formula & symmetry & case & theory & remark & result & measured \\
\hline
ordered W$_{0.25}$Mo$_{0.75}$Se$_2$ & #187 & - & vdW-DF-cx & - & theoretical E$_g$ (direct) 1.365 eV & - \\
Ga3AlAs3Sb & R3m & - & PBEsol & - & volume 24.2 Å³/atom & - \\
chalcopyrite MgSiP$_2$ & - & +3% strain along [100], no Poisson relaxation & M06-SX & - & theoretical E$_g$ 1.99 eV & unstrained MgSiP2 (chalcopyrite, I-42d): band gap 2.34 eV (UV-vis-NIR transmittance) \\
CH3Cl & Cmc21 & at 3 GPa & TASK & - & theoretical E$_g$ 7.27 eV & - \\
ZnV$_2$N$_4$ & #227 & - & LDA & - & theoretical E$_g$ 0.00 eV & - \\
Ba$_2$CaRuS$_6$ & #87 & - & r2SCAN & - & theoretical E$_g$ (direct) 0.568 eV & - \\
B$_3$N$_2$Sb & #155 & - & rev-vdW-DF2 & - & stiffness matrix element C13 4.97 GPa; stiffness matrix element C33 28.02 GPa; stiffness matrix element C44 0.48 GPa; Hill-averaged Poisson ratio 0.268 & - \\
rock salt ZnO & - & uniaxial strain ε = +1.5% along [001] & r2SCAN & - & D$_{calc}$ 6.874 g/cm³; mean distance to the closest neighbouring atom 2.128 Å; shortest O–neighbor distance in the first coordination shell 2.128 Å; distance from O to its farthest first-shell neighbor 2.171 Å; average lateral strain -0.540 % & unstrained ZnO (rock salt, Fm-3m): density 6.91 g/cm³ \\
ZrPtGe & F-43m & at 3 GPa & MACE-MPA-0 (machine-learned potential) & - & volume 19.5 Å³/atom & ZrPtGe (Pnma) at ambient pressure: volume 16.91 Å³/atom (295 K, diffraction) \\
LaZrCo$_2$Pb$_2$ & #164 & - & MACE-MPA-0 (machine-learned potential) & without LO-TO splitting & highest optical phonon frequency at Γ 175 cm⁻¹ & - \\
AuAlSe2 & R-3m & - & r2SCAN & - & electron effective mass 0.17 m0 & - \\
Pd$_2$AuSbSn & #156 & - & PBEsol & without LO-TO splitting & highest optical phonon frequency at Γ 195 cm⁻¹ & - \\
Zr$_5$AlC$_2$ & #187 & - & OFR2 & doubtful: it includes the strain energy of another functional's geometry & formation energy from the elements -0.65 eV/atom & - \\
fcc Cu & - & +5.4% [001]/[110] shear strain & HSE06 & doubtful & strain energy E$_s$ 4.706 meV/atom & - \\
PdNiGe & P4/nmm & +1% uniaxial strain along [001] & r2SCAN & - & lattice parameter a 3.597 Å; cell parameter along the c axis 6.276 Å; D$_{calc}$ 9.723 g/cm³; mean distance to the closest neighbouring atom 2.400 Å; shortest Ni–neighbor distance in the first coordination shell 2.363 Å; distance from Ni to its farthest first-shell neighbor 2.543 Å & unstrained PdNiGe (PbFCl type, P4/nmm): a = 3.595, c = 6.272 Å (X-ray diffraction), density 9.74 g/cm³ (X-ray density, X-ray diffraction) \\
ordered ZrAl$_{0.5}$In$_{0.5}$ & #139 & - & r2SCAN & - & ρ$_{0λ}$ within the basal plane 11.21 10⁻¹⁶ Ω m²; ρ × λ parallel to the c axis 19.80 10⁻¹⁶ Ω m² & - \\